When MnP-type NiSi in Pnma is calculated with r2SCAN meta-GGA, the formation energy is -0.47 eV/atom. Experimentally, NiSi (Pnma) has a formation enthalpy of -86.3 kJ/mol.
When cubic O2Ti in #227 is calculated with r2SCAN meta-GGA, the bulk modulus is 118 GPa. In the lab, O2Ti (tetragonal) shows a bulk modulus of 206 GPa (293 K, polycrystal average from single-crystal data).
When ZnP2 in P41212 is calculated with HSE06 hybrid DFT, the calculated band gap is 2.13 eV. Measurements on it find a band gap of 2.14 eV (300 K, indirect absorption edge).
When tetragonal BaGeRu2Sc3 in #139 is calculated with r2SCAN meta-GGA, the net magnetic moment is 0.00 μB/atom.
When hexagonal BrK2 in #194 is calculated with r2SCAN meta-GGA, the net magnetic moment is 0.00 μB/atom.
We ran r2SCAN meta-GGA on tetragonal SbTeTi in #129 and found that its density is 6.94 g/cm³, its energy above competing phases is 214 meV/atom, its cohesive energy is 3.57 eV/atom and its states at Fermi level is 0.29 per eV per atom.
When GaRhO3 in R-3 is calculated with r2SCAN meta-GGA, the net magnetic moment is 0.00 μB/atom.
When KSnBr3 in Pnma is calculated with HSE06 hybrid DFT, the electronic permittivity is 4.43, the lowest optical vibration at Γ is -53 cm⁻¹ and the highest vibration at Γ, with the longitudinal shift is 165 cm⁻¹.
We ran r²SCAN+rVV10 on tetragonal BaGeNiO in #129 (remark: the magnetic order is undecided) and found that its net magnetic moment is 0.03 μB/atom.
When BeO in R3m is calculated with HSE06+D3, the volume is 6.7 Å³/atom. Experiment gives BeO (P63mc) a volume of 6.90 Å³/atom (diffraction).
When zinc-blende AlSb(110) is calculated with r²SCAN+rVV10, the surface energy is 0.77 J/m2.
When the (111) surface of Sc2CuAl in Fm-3m is calculated with r2SCAN meta-GGA, the surface energy is 1.41 J/m2.
When tetragonal Ba4Nb12O19 in #139 is calculated with r2SCAN meta-GGA, the bulk modulus is 181 GPa.
We ran r2SCAN meta-GGA on CuMgAsO4 in Cmcm and found that its formation energy is -1.66 eV/atom.
We ran HSE06 hybrid DFT on monoclinic Bi2K3O12V3 in #15 and found that its calculated least direct gap is 4.17 eV and its calculated band gap with spin-orbit coupling is 3.81 eV.
We ran r²SCAN+rVV10 on rhombohedral KPt2Te3 in #166 and found that its calculated band gap is 0.53 eV.
When interstitial hydrogen (H_i) in famatinite-type In0.25Ga0.75P is calculated with the study of a defect (r²SCAN, against HSE06's band edges), the defect's formation energy in mid-gap, under the growth that favours it is 2.19 eV.
We ran r2SCAN meta-GGA on tetragonal Si3Ta5 and found that its volume is 15.8 Å³/atom. When it is measured, the volume is 15.76 Å³/atom (diffraction).
When rhombohedral Pb13S14Tc in #148 is calculated with HSE06 hybrid DFT, the calculated band gap is 0.00 eV.
We ran DFT-LDA on tetragonal La2Pt6Si(112) in #99 and found that its surface energy is 1.43 J/m2.
We ran r²SCAN+rVV10 on SnF4 in I4/mmm and found that its bulk modulus is 63 GPa.
We ran r2SCAN meta-GGA on hexagonal CN2Ta2Ti in #194 and found that its formation energy is -1.28 eV/atom.
We ran r2SCAN meta-GGA on hexagonal Ru6SiW(0001) in #187 and found that its surface energy is 2.34 J/m2.
When the (211) surface of FeGa4 in Im-3m is calculated with r2SCAN meta-GGA, the work function is 4.35 eV.
We ran r2SCAN meta-GGA on the (001) surface of Sr5Cr2O7 in Immm and found that its surface energy is 0.72 J/m2.
When cubic LaO4Sr3 in #221 is calculated with r²SCAN+rVV10, the surface energy of the lowest termination of the easiest face is 0.59 J/m² and the work function of the lowest termination of the easiest face is 2.94 eV.
We ran r²SCANh on orthorhombic AlAs3BaTh in #62 and found that its calculated least direct gap is 1.19 eV, its density is 5.92 g/cm³ and its energy above competing phases is 6 meV/atom.
When Nb2SnC in P-3m1 is calculated with r2SCAN meta-GGA, the volume is 17.1 Å³/atom.
When trigonal O2TeY2 in #164 is calculated with DD-r²SCANH with spin-orbit coupling, the calculated band gap is 1.62 eV.
When Ba8Zr3TiSe2S14 in Cmmm is calculated with vdW-DF3-opt2, the volume is 27.1 Å³/atom.
When Na3Ba2Th3F18 in Im-3m is calculated with r²SCAN+rVV10, harmonic, the lowest optical phonon at Γ (negative if imaginary) by r2SCAN is 26 cm⁻¹, the highest phonon at Γ without the LO shift by r2SCAN is 486 cm⁻¹, the lowest phonon among the waves that double the cell (negative if imaginary) by r2SCAN is 30 cm⁻¹, the most imaginary phonon (negative, or 0 if there is none) by r2SCAN is 0 cm⁻¹, the top of the phonon spectrum by r2SCAN is 486 cm⁻¹ and the mean phonon frequency by r2SCAN is 217 cm⁻¹.
We ran r2SCAN meta-GGA on Sc2HfGa in P-3m1 (remark: the magnetic order is undecided) and found that its largest atomic moment is 0.44 μB, its magnetisation is 0.12 T, its size of the spin polarisation at Fermi level is 61 % and its lead of parallel spins over the best other order is 0.0 meV per magnetic atom.